Calculated properties

Task: estimate the HSE06 result for hexagonal Lu₂CSe (P6₃/mmc, hexagonal).
Answer: calculated minimum direct band gap 1.10 eV and calculated energy gap including spin-orbit interaction 0.19 eV

Q: What does HSE06 give for rhombohedral BiAsSe₃ (R3m, rhombohedral)?
A: The calculated minimum direct band gap is 0.57 eV.

Task: estimate the HSE06 result for cubic Mn₂Ti₃O₈ (P4₃32, cubic).
Answer: calculated minimum direct band gap 3.67 eV

Task: estimate the HSE06 result for tetragonal CdAu₂SiO₄ (I4̄, tetragonal).
Answer: calculated minimum direct band gap 1.18 eV, calculated energy gap including spin-orbit interaction 0.47 eV, theoretical density 9.10 g cm⁻³ and energy relative to competing phases 411 meV atom⁻¹

Q: What does HSE06 give for PrMoO4 (C2/c) (remark: 4f levels left out)?
A: The calculated minimum direct band gap is 1.36 eV.

Task: estimate the HSE06 result for K2GeSe3 (P-1).
Answer: calculated minimum direct band gap 2.76 eV and calculated energy gap including spin-orbit interaction 2.60 eV

Q: What does HSE06 give for rhombohedral Li₃MgMnN₃ (R3̄, rhombohedral)?
A: The calculated minimum direct band gap is 3.00 eV.

Q: What does HSE06 give for cubic Mg₃NiO₄ (Pm3̄m, cubic)?
A: The calculated minimum direct band gap is 5.49 eV.

Task: estimate the HSE06 result for monoclinic Pb₂CdTeO₆ (P2₁/c, monoclinic).
Answer: calculated minimum direct band gap 3.35 eV and calculated energy gap including spin-orbit interaction 3.20 eV

Task: estimate the HSE06+D3 result for tetragonal HgIn₂SiAs₄ (I4̄2m, tetragonal).
Answer: calculated minimum direct band gap 0.71 eV, calculated energy gap including spin-orbit interaction 0.64 eV, theoretical density 6.27 g cm⁻³ and energy relative to competing phases 15 meV atom⁻¹

Q: What does HSE06 give for Zn2SiSe4 (I-42m)?
A: The calculated minimum direct band gap is 3.26 eV and the calculated energy gap including spin-orbit interaction is 3.11 eV.

Q: What does HSE06 give for CsGaH3 (C2/m)?
A: The calculated minimum direct band gap is 4.19 eV and the calculated energy gap including spin-orbit interaction is 4.10 eV.

Task: estimate the HSE06+D3 result for tetragonal CuHg₂GaSe₄ (I4̄2m, tetragonal).
Answer: calculated minimum direct band gap 0.62 eV, calculated energy gap including spin-orbit interaction 0.52 eV, theoretical density 7.21 g cm⁻³ and energy relative to competing phases 16 meV atom⁻¹

Q: What does HSE06 give for triclinic Bi₂AsS₂ (P1̄, triclinic)?
A: The calculated minimum direct band gap is 1.29 eV and the calculated energy gap including spin-orbit interaction is 0.60 eV.

Q: What does HSE06 give for MgTe (F-43m)?
A: The calculated minimum direct band gap is 3.27 eV.
In experiments on it, the band gap is 3.6 eV.

Q: What does HSE06 give for orthorhombic Rb₅YO₄ (Pbca, orthorhombic)?
A: The calculated minimum direct band gap is 3.18 eV.